First-principles data

Q: What does PBEsol give for CoCuAl₂ (100) (space group Pmn2₁, #31) (thickness t = 8.3 Å)?
A: The workfunction is 4.65 eV.

Q: What does PBEsol give for HfTiSi₄ (110) (space group F222, #22) (thickness t = 6.4 Å)?
A: The workfunction is 4.09 eV.

Q: What does PBEsol give for a 2D slab of Fe₂SSe (space group P4mm, #99) (3L) (remark: doubtful)?
A: The workfunction is 4.81 eV.

Experimentally, MnTe (P63/mmc) has a work function of 5.14 eV (film, UPS).
Q: What does LDA give for NiAs-type manganese telluride (11-20) (thickness t = 4.2 Å) (remark: not the ground state)?
A: The workfunction is 5.00 eV.

Experiment gives the (110) surface of Au (Fm-3m) a work function of 5.37 eV (fcc, (110) face).
Task: estimate the LDA result for face-centered cubic gold (110) (thickness t = 11.4 Å).
Answer: workfunction 5.37 eV

Task: estimate the PBE result for PtPdGe₂ (010) (space group Pmc2₁, #26) (thickness t = 12.5 Å).
Answer: workfunction 4.73 eV

As measured, the (110) surface of W (Im-3m) has a work function of 5.27 eV ((110) face).
Q: What does PBEsol give for body-centered cubic tungsten (110) (thickness t = 6.7 Å)?
A: The workfunction is 4.93 eV.

Q: What does LDA give for a (101)-cut slab of RuNiSi₄ (approximately 13 Å thick, {111} in cubic notation)?
A: The workfunction is 5.11 eV.

Task: estimate the PBE result for a (11-20)-cut slab of YGa₂ (thickness ≈ 13 Å).
Answer: workfunction 4.27 eV

Task: estimate the r²SCAN result for CoCuGaAs (010) (space group Pmn2₁, #31) (thickness t = 5.8 Å).
Answer: workfunction 4.58 eV

Q: What does PBEsol give for Ti₂NbN₃ (001) (space group Immm, #71) (thickness t = 13.6 Å)?
A: The workfunction is 3.50 eV.

Task: estimate the revPBE+D3(BJ) result for Ag₂Cu₃Al₅ (010) (space group C2/m, #12) (thickness t = 8.3 Å).
Answer: workfunction 4.53 eV

Task: estimate the PBEsol result for Al substituting for Ge in a sheet of SnGeSSe3 (25% Al) (remark: doubtful).
Answer: workfunction 5.80 eV

Task: estimate the PBEsol result for HfCoGa (10-10) (space group P-62m, #189) (thickness t = 11.9 Å).
Answer: workfunction 4.18 eV

Q: What does HSE06 give for the (001) surface plane of palladium diarsenide (PdAs₂) (space group C2/c, #15) (thickness t = 13.3 Å)?
A: The workfunction is 4.65 eV.

Task: estimate the r²SCAN result for a (100)-cut slab of Y₂Ni₂Ge (~8 Å thick, indexed on the ordered crystal's axes).
Answer: workfunction 3.47 eV

Task: estimate the PBEsol result for cubic V₄GaS₈ (001) (thickness t = 14.4 Å).
Answer: workfunction 5.25 eV

Q: What does LDA give for AlIn (101) (space group P4/mmm, #123) (thickness t = 12.9 Å)?
A: The workfunction is 4.19 eV.

Q: What does r²SCAN give for TiMoSi₂ (100) (space group Pmn2₁, #31) (thickness t = 4.0 Å)?
A: The workfunction is 4.43 eV.

Experimentally, the (111) surface of Ag (Fm-3m) has a work function of 4.5 eV (single crystal, (111) face, 298 K, UPS secondary electron cutoff).
Q: What does PBEsol give for the (111) surface plane of silver (Ag) (space group Fm-3m, #225) (thickness t = 12.0 Å)?
A: The workfunction is 4.62 eV.

Q: What does r²SCAN give for a (111) film of Rh (about 11 Å thick)?
A: The workfunction is 5.14 eV.

Task: estimate the r²SCAN result for Y₃Al₂ (100) (space group P4₂/mnm, #136) (thickness t = 4.1 Å).
Answer: workfunction 3.17 eV

Task: estimate the PBE result for a (001)-cut slab of titanium carbide (TiC) (thickness of about 11 Å, with substitution of the outermost Ti by Zr).
Answer: workfunction 3.51 eV

Task: estimate the PBEsol result for a (001)-cut slab of cobalt monosilicide (CoSi) (thickness of about 9 Å, with substitution of the outermost Co by Ru).
Answer: workfunction 4.49 eV